Computed values

chalcopyrite ZnGeP2, (1 1 0) slab, 3.9 Å film by PBE+D3(BJ) => calculated lowest direct band-gap energy E_dir 1.372 eV [experiment: bulk ZnGeP2 (I-42d): smallest direct gap 2.34 eV (300 K, reflectance spectra)]
alpha-SnO (P4/nmm) by LDA (VWN) (remark: doubtful: the gap is so narrow that the bands may be crossed or inverted) => calculated lowest direct band-gap energy E_dir 1.863 eV [experiment: smallest direct gap 2.27 eV]
WMoSe4 (Pmma), sheet, 2 layers by HSEsol => calculated lowest direct band-gap energy E_dir 1.877 eV [experiment: bulk WMoSe4 (alloy, P63/mmc): smallest direct gap 1.6 eV (80 K, reflectance)]
SiSn (P-6m2), (0001) slab, 21.1 Å film, hydrogen-capped by r2SCAN+rVV10 => calculated lowest direct band-gap energy E_dir 0.366 eV
AlTaO4 (C2/c), (010) surface, 10.0 Å film by RPBE => calculated lowest direct band-gap energy E_dir 3.315 eV
BN (P-6m2), sheet, 2 layers by HSE06 hybrid DFT => calculated lowest direct band-gap energy E_dir 5.925 eV [experiment: BN (hexagonal (layered), P63/mmc): smallest direct gap 6.42 eV (film, 300 K, photocurrent excitation spectroscopy)]
SnGeO4 (I41/a) by HSE06@PBE => calculated lowest direct band-gap energy E_dir 3.047 eV
GaAlN2 (P3m1), (11-20) slab, 6.2 Å film by HSE06@PBE => calculated lowest direct band-gap energy E_dir 3.601 eV
GeSiN2O (P21), (001) surface, 9.7 Å film by HSE06@PBE => calculated lowest direct band-gap energy E_dir 4.227 eV
LiF, (001) film, about 10 Å thick, with Ag for the outermost Li by GGA-PBE (remark: doubtful: the gap is so narrow that the bands may be crossed or inverted) => calculated lowest direct band-gap energy E_dir 0.088 eV
Na4MgTe2Cl2 (I4/mmm) by HSEsol => calculated lowest direct band-gap energy E_dir 2.105 eV
galena (PbS) (Fm-3m), (110) surface, 10.6 Å film by GGA-PBE (remark: doubtful: the gap is so narrow that the bands may be crossed or inverted) => calculated lowest direct band-gap energy E_dir 0.126 eV [experiment: bulk PbS (rocksalt, Fm-3m): smallest direct gap 0.41 eV (300 K, direct)]